* orthorhombic Bi₂ZnB₂O₇ (bismuth zinc oxyborate) in Pba2: r2SCANh (remark: of the electrons alone, at long wavelengths) refractive index n 2.02, Δn 0.0655
* skutterudite EuOs₄Sb₁₂: PBE0 volume 24 Å³/atom
* monoclinic Pb₃Bi(PO₄)₃ in Cc: GGA-PBE volume 16 Å³/atom
* HfRh in Pm-3m: RPBE a 3.297 Å [observed: a = 3.227 Å (CsCl type, X-ray diffraction)]
* B1 manganous oxide: optB88-vdW (remark: in its own antiferromagnetic order) magnetic moment per atom 0.0 μB per atom
* hexagonal Cr₂GaC (chromium gallium carbide) in P6₃/mmc: PBE0 Cr spin moment 2.23 μ_B
* CaIrO3 in Cmcm: optB86b-vdW bulk modulus B0 171 GPa [observed: bulk modulus = 180.2 GPa (powder, in situ x-ray diffraction under pressure)]
* rock salt lead monotelluride: r2SCAN+rVV10 highest zone-centre mode frequency (LO/TO splitting included) 119 cm⁻¹, longitudinal-optical (LO) phonon frequency at the Brillouin zone center 119 cm⁻¹ [observed: zone-centre LO phonon = 110 cm⁻¹]
* 1T-stannic sulfide: r2SCAN0 shear modulus (isotropic average) 17.3 GPa, E_iso 42.4 GPa, ν_iso 0.225, single-crystal elastic constant C11 134 GPa, single-crystal elastic constant C12 34.8 GPa, single-crystal elastic constant C13 3.9 GPa
* trigonal PdTe₂ (palladium ditelluride) in P3̄m1: AM05 a 4.043 Å, lattice parameter c 5.064 Å [observed: a = 4.037, c = 5.126 Å (Cd(OH)2 type, 293 K, X-ray powder diffraction)]
* monoclinic Ba₆SbB₃S₁₂ in P2₁/c: vdW-DF2 enthalpy of formation -1.6 eV atom⁻¹
* monoclinic copper monoxide in C2/c: AM05 calculated band gap Eg 0.0 eV